First-principles data

Formula, Space group, Functional, Calculated energy band gap [eV], expt.
orthorhombic ordered W₀.₅Mo₀.₅Se₂, "Pmmn, no. 59", DFT-HSE06, 1.28, "W0.5Mo0.5Se2 (monolayer, P63/mmc): optical gap 1.57 eV (monolayer, 300 K, photoluminescence)"